Computed values

We ran PBE+D3(BJ) on MoWS₃Te (space group Pmn2₁) and found that its V/N is 19.1 A^3/atom.
We ran r2SCAN+rVV10 on a neutral O vacancy (site 4 of 8) in Ba4FeNiO8 (space group Pc) (28-atom cell) and found that its near-Fermi-level density of states (DOS, window half-width ≈ 0.4 eV) is 0.184 states/eV per atom, its spin polarization ratio near the Fermi energy is -12.31 %, its total magnetization of the cell is 13.64 Bohr magnetons and its largest atomic spin magnetic moment is 2.776 Bohr magnetons.
We ran DFT (r2SCAN) on the (100) facet of ZnHgCdTe₃ (space group Imm2) (film thickness 4.5 Å) and found that its IP is 5.37 eV.
When Nb substituting for Hf in HfSnS3Se (space group P3m1) (1 in 4) is calculated with PBE+D3(BJ), the calculated HOMO-LUMO energy gap ΔEHL is 0.000 eV.
We ran PBE0@PBE on zinc-blende Si₀.₅Ge₀.₅ and found that its calculated minimum direct energy gap is 2.715 eV.
When ZnCd₂Se₂Te (space group P1) is calculated with DFT (PBEsol), the a-axis length is 4.290 Å, the lattice parameter b is 8.192 Å, the c-axis length is 10.27 Å, the ρ_calc is 5.696 g/cm³, the nearest-neighbor distance averaged over all atoms is 2.573 Å and the average nearest-neighbor distance around Se (CN = 4) is 2.582 Å.
We ran PBE+D3(BJ) on MoWS₂Se₂ (space group Pm) and found that its isotropic shear modulus μ (Hill approximation) is 45.39 GPa, its E_Hill is 109.0 GPa and its Voigt-Reuss-Hill Poisson ratio ν_VRH is 0.200.
In the lab, SiO2 (amorphous) shows an electron mass of 0.5 m_e (film, tunnelling effective mass, thermally grown thin oxide, Fowler-Nordheim tunnelling). We ran DFT (PBE) on α-cristobalite silica (space group P4₁2₁2) and found that its electron effective mass is 0.54 mₑ.
We ran DFT (r2SCAN) on a neutral indium antisite on the arsenic site in In₃P₂As (space group Pmm2) (24-atom supercell) (remark: doubtful: the moment doesn't fit the electron count, so bands are partly filled on this k-mesh) and found that its calculated HOMO-LUMO energy gap ΔEHL is 0.000 eV.
In the lab, bulk HfSiO4 (amorphous) shows a band gap of 6.0 eV. We ran HSE06@PBE on the (110) facet of HfSiO₄ (hafnium silicate) (space group F4̄3m) (film thickness 11.6 Å) and found that its calculated bandgap energy is 2.63 eV.
Experimentally, BiSeI (Pnma) has an ionisation energy of 6.3 eV (approximate; BiOI contamination observed on sample surface). When the (010) facet of BiSeI (bismuth selenoiodide) (space group Pnma) (film thickness 8.5 Å) is calculated with DFT (r2SCAN), the IP is 6.12 eV.
When a film, in (100) orientation, of CaBGeP (approximately 8 Å thick, indexed in the ordered unit cell, with Pb on the outermost Ge sites) is calculated with DFT (LDA), the calculated bandgap energy is 0.00 eV.
When Li₃Bi (lithium bismuthide) (space group Immm) is calculated with DFT (PBEsol), the highest zone-center phonon frequency of the computed cell is 382.4 1/cm.
We ran DFT (PBEsol) on a neutral tin vacancy (site 1 of 2) in ordered Sn₀.₇₅Si₀.₂₅O₂ (space group Cmmm) (24-atom supercell) and found that its mean radial displacement of the defect's first coordination shell (positive outward) is 0.072 Å and its maximum change in position of a host atom is 0.180 Å.
Measurements on Al2CO (wurtzite, P63mc) find a density of 3.09 g/cm³ (X-ray density). When Al2CO (space group P-6m2) is calculated with DFT (r2SCAN), the a-axis length is 3.443 Å, the c-axis length is 4.052 Å, the ρ_calc is 3.272 g/cm³, the nearest-neighbor distance averaged over all atoms is 1.988 Å and the shortest interatomic distance is 1.988 Å.
We ran PET-OMat-S (machine-learned potential) on CuCsCl₂Br (space group Cmcm) and found that its V/N is 30.9 A^3/atom.
When a neutral Zr vacancy in ZrPt3Si4 (space group Pm) (32-atom cell, from the pure elements) is calculated with DFT (r2SCAN), the energy of formation is 1.89 eV.
Experiment gives NiAl (CsCl structure (B2), Pm-3m) a work function of 4.81 eV ((110) face, photoemission low-energy cutoff). When the (110) surface of NiAl (space group P213) (9.8 Å film) is calculated with DFT (PBE), the work function φ is 4.50 eV.
When a substitutional germanium impurity at the gallium site in GaCrO₃ (space group R3c) (25% Ge doping) is calculated with DFT (r2SCAN), the total magnetization of the cell is 12.98 Bohr magnetons and the largest atomic spin magnetic moment is 3.230 Bohr magnetons.
We ran PBE+D3(BJ) on a neutral tellurium antisite on the sulfur site in Sb₂SSeTe (space group R3m) (35-atom supercell) and found that its mean radial displacement of the defect's first coordination shell (positive outward) is 0.097 Å and its maximum change in position of a host atom is 0.109 Å.
In the lab, Bi2S3 (Pnma) shows an electron mass of 0.76 m_e (polycrystal, 3.4e+19 carriers per cm³, 295 K). When Bi₂S₃ (bismuth(III) sulfide) (space group C2/m) is calculated with r2SCAN+D3(BJ), the electron effective mass is 0.27 mₑ.
We ran hybrid DFT (HSE06) on the (001) surface of ReSTe (space group F-43m) (15.1 Å film) and found that its calculated bandgap energy is 0.00 eV.
When SbScSeTe₂ (space group R3m) is calculated with DFT (LDA), the V/N is 27.4 A^3/atom.
When Sn₂Ag₃Co₃ (space group Pmm2) is calculated with DFT (PBEsol), the formation energy per atom is 0.21 eV/atom.
When Al₂InSc₂N₅ (space group C2/m) is calculated with DFT (PBEsol), the V/N is 10.4 A^3/atom.
In experiments on bulk MgTiO3 (geikielite, R-3), the band gap is 3.7 eV. When the (0001) facet of geikielite (magnesium titanate) (space group R3̄) (film thickness 9.4 Å) is calculated with HSEsol, the calculated minimum direct energy gap is 3.784 eV.
We ran LAK on a substitutional sulfur impurity at the boron site in hexagonal rhenium diboride (1 out of 16) and found that its near-Fermi-level density of states (DOS, window half-width ≈ 0.4 eV) is 0.148 states/eV per atom.
When a neutral nitrogen vacancy in chalcopyrite magnesium silicon nitride (space group I4̄2d) (32-atom supercell) is calculated with PBE+D3, the total magnetization of the cell is 0.994 Bohr magnetons and the largest atomic spin magnetic moment is 0.397 Bohr magnetons.
We ran PET-MAD-S 1.6+D3(BJ) (machine-learned potential) on a sheet of WMo2S6 (space group Cm) (1 layer) and found that its cleavage energy Ecl is 0.49 J/m².
In the lab, NbC (Fm-3m) shows a work function of 4.02 eV (298 K). We ran revPBE on the (110) facet of NbC (niobium monocarbide) (space group F4̄3m) (film thickness 6.8 Å) and found that its work function φ is 3.76 eV.
When an ultrathin sheet of ordered NbSe₀.₇₅S₁.₂₅ is calculated with DFT (PBE) (remark: doubtful: it includes the strain energy of another functional's geometry), the alloy formation energy referenced to the corresponding NbS₂ and NbSe₂ sheets is -4.624 meV per atom.
We ran DFT (PBEsol) on a neutral carbon vacancy (next to 4 Ge) in ordered Ge₀.₅Si₀.₅C (space group P3m1) (-1% biaxial strain in the (0001) plane, 32-atom supercell) (remark: doubtful) and found that its total magnetization of the cell is 0.433 Bohr magnetons and its largest atomic spin magnetic moment is 0.111 Bohr magnetons.